DFT-r2SCAN run on Mg₂SiO₄ [I4/mmm, tetragonal] finished: net magnetic moment μ = 0.0 μB per atom
DFT-r2SCAN run on marcasite-type OsTe₂ finished: net magnetic moment μ = 0.0 μB per atom
DFT-r2SCAN run on Bi₂ZnZrO₆ [P2₁, monoclinic] finished: net magnetic moment μ = 0.0 μB per atom
DFT-r2SCAN run on Ti2Mo3Al5 [C2/m] finished: net magnetic moment μ = 0.0 μB per atom
DFT-r2SCAN run on Ba2GaSe3 [P21] finished: net magnetic moment μ = 0.0 μB per atom
r2SCAN+rVV10 run on ZnSnP₂ [P4̄m2, tetragonal] finished: net magnetic moment μ = 0.0 μB per atom
r2SCAN+U run on Fe₂GaVO₆ [R3, rhombohedral] finished: net magnetic moment μ = 0.2 μB per atom
DFT-HSE06 run on Li₃Mg₂OsO₆ [Fddd, orthorhombic] finished: net magnetic moment μ = 0.0 μB per atom
DFT-r2SCAN run on Sc₂Fe₃Co [P6₃/mmc, hexagonal] finished: net magnetic moment μ = 1.1 μB per atom
r2SCAN+rVV10 run on ZrAsTe [Immm] finished: net magnetic moment μ = 0.0 μB per atom
DFT-r2SCAN run on TiNbVSn [P4/nmm, tetragonal] finished: net magnetic moment μ = 0.0 μB per atom
r2SCAN+rVV10 run on IrZn₂Sb [C2/m, monoclinic] finished: net magnetic moment μ = 0.0 μB per atom
r2SCAN+U run on Cu5Co13O24 [C2] finished: net magnetic moment μ = 0.0 μB per atom
r2SCAN+rVV10 run on Rb₇Li₅Cd₃Mn₂Fe₂Se₁₄ [F222, orthorhombic] finished: net magnetic moment μ = 0.0 μB per atom
DFT-r2SCAN run on MnNiAl₂ [P4/mmm, tetragonal] finished: net magnetic moment μ = 0.7 μB per atom; vs expt.: Ni0.5Mn0.5Al (alloy, Pm-3m): saturation moment per atom 0.385 μB (4 K, vibrating sample magnetometry)
DFT-r2SCAN run on c-ZrO₂ finished: net magnetic moment μ = 0.0 μB per atom
DFT-r2SCAN run on AlSi₃N₅ [P2₁/m, monoclinic] finished: net magnetic moment μ = 0.0 μB per atom
r2SCAN+D4 run on Sb₂Po₂Se [P3̄m1, trigonal] finished: net magnetic moment μ = 0.0 μB per atom
DFT-r2SCAN run on Ir₂PdGe [P2₁/m, monoclinic] finished: net magnetic moment μ = 0.0 μB per atom
r2SCAN+rVV10 run on BaB₂C₂ [I4/mcm, tetragonal] finished: net magnetic moment μ = 0.0 μB per atom
DFT-r2SCAN run on ScHf₇NiPd₉Sn₈ [R3m, rhombohedral] finished: net magnetic moment μ = 0.0 μB per atom
DFT-r2SCAN run on ScW [P4/nmm] (remark: the magnetic order is undecided) finished: net magnetic moment μ = 0.4 μB per atom
DFT-r2SCAN run on Hf₂Mo₂N [P4/mmm, tetragonal] (remark: the magnetic order is undecided) finished: net magnetic moment μ = 0.0 μB per atom
DFT-r2SCAN run on MgMn₄Ge₃ [P4/nmm, tetragonal] finished: net magnetic moment μ = 0.0 μB per atom
r2SCAN+rVV10 run on MoNi₃P₅ [Pmn2₁, orthorhombic] finished: net magnetic moment μ = 0.0 μB per atom
r2SCAN+rVV10 run on LaHfSbO6 [P21/m] finished: net magnetic moment μ = 0.0 μB per atom
r2SCAN+rVV10 run on PdCu₂Bi [Pmmn, orthorhombic] finished: net magnetic moment μ = 0.0 μB per atom
DFT-PBEsol run on TiMnRuAl [F-43m] finished: net magnetic moment μ = 0.5 μB per atom
r2SCAN+rVV10 run on LaBN₂ [P1̄, triclinic] finished: net magnetic moment μ = 0.0 μB per atom
r2SCAN+U run on Ba₂NiPdO₅ [P4/nmm, tetragonal] finished: net magnetic moment μ = 0.0 μB per atom
DFT-r2SCAN run on Fe12ThO20 [F23] finished: net magnetic moment μ = 0.0 μB per atom
DFT-r2SCAN run on MgVMo₃N₆ [P3̄1m, trigonal] (remark: the magnetic order is undecided) finished: net magnetic moment μ = 0.0 μB per atom